Simulation summary

anti-CdCl2-type Cs2O (external pressure of 4.5 GPa) was studied in DFT (LDA), where its volume per atom equals 25.4 Å³ per atom. As measured, Cs2O (R-3m) at ambient pressure has a volume of 33.10 Å³/atom (diffraction).

rocksalt PbTe [No. 225] was studied in DFT-PBE, where its polycrystalline longitudinal sound velocity equals 3.024 km s⁻¹, its S-wave velocity of the polycrystalline material equals 1.752 km s⁻¹ and its Debye temperature derived from elastic moduli equals 176.5 K. In the lab, it shows a longitudinal speed of sound of 2900 m/s (NaCl type), a transverse speed of sound of 1610 m/s (rock-salt, ultrasonic) and a Debye temperature of 125 K (cubic, single crystal).

CaCAs2 [R-3m] was studied in DFT-PBEsol (remark: doubtful), where its m_e* equals 0.93 m₀.

Within MACE-MPA-0 (machine-learned potential), CsCl-type SrCd is found to have a bulk modulus K of 24 GPa.

Within DFT-PBEsol, IrAgNiAl3 [No. 99] is found to have a (ρλ)_ab of 15.93 10⁻¹⁶ Ω m², a ρ_0 × λ (∥ c) of 12.70 10⁻¹⁶ Ω m², a Poisson's ratio (Voigt–Reuss–Hill average) of 0.310, a polycrystalline longitudinal sound velocity of 5.303 km s⁻¹, a S-wave velocity of the polycrystalline material of 2.782 km s⁻¹ and a Debye temperature derived from elastic moduli of 387.2 K.

Within PBE+SOC, cubic HfB is found to have a volume per atom of 14.1 Å³ per atom.

Within DFT-PBEsol, 4H-Ge (initial space group P63/mmc) is found to have a volume per atom of 22.8 Å³ per atom. In the lab, Ge (Fd-3m) shows a volume of 22.64 Å³/atom (298 K, diffraction).

NbTa2CN2 [No. 187] (in the unit cell of NbW2CN2) was studied in DFT (r2SCAN), where its electrical resistivity at 300 K equals 19.1 μΩ-cm.

wurtzite ZnO (ε_[0001] = +1.5%, uniaxial) was studied in DFT-PBEsol, where its strain averaged over the two transverse directions equals -0.512 %.

Within DFT-PBEsol, rocksalt SrS [No. 225] (+1.2% (001) biaxial strain) (remark: doubtful) is found to have a m_e* of 0.41 m₀.

rhombohedral BaTiO3 [R3m] (+1.5% biaxial strain in the (0001) plane) was studied in DFT-PBEsol (remark: without LO-TO splitting), where its ω_max(Γ) equals 514 cm^-1. Experiment gives unstrained BaTiO3 (R3m) a highest zone-centre phonon of 522 cm⁻¹ (single crystal, Raman scattering).

Within mBJ, rutile SnO2 [P42/mnm] (+2.25% biaxial strain in the (001) plane, other dimensions held) is found to have a m_e* of 0.28 m₀. In experiments on unstrained SnO2 (P42/mnm), the electron mass is 0.3 m_e (density-of-states).

Within bond-order (force field), CdSe [Cmc21] is found to have a volume per atom of 27.6 Å³ per atom. When CdSe (P63mc) is measured, the volume is 28.05 Å³/atom (diffraction).

cubic Ca2Si was studied in DFT-PBEsol, where its bulk modulus K equals 39 GPa.

TiTaCu2 [No. 123] (in the unit cell of TiTaRu2) was studied in PET-OMat-S (machine-learned potential), where its lowest ω_opt(Γ) (< 0 if imaginary) equals 112.7 cm^-1.

α-Ta2C (ε_[0001] = +2%, uniaxial) was studied in DFT (r2SCAN), where its phonon resistivity ρ_ph perpendicular to c at T = 300 K equals 16.89 μΩ-cm, its phonon contribution to the c-axis resistivity at 300 K equals 14.01 μΩ-cm, its λ_e-ph equals 0.210 and its electron MFP at 300 K equals 16.32 nm. Experiment gives unstrained Ta2C (P-3m1) a resistivity of 49 μΩ cm (293 K).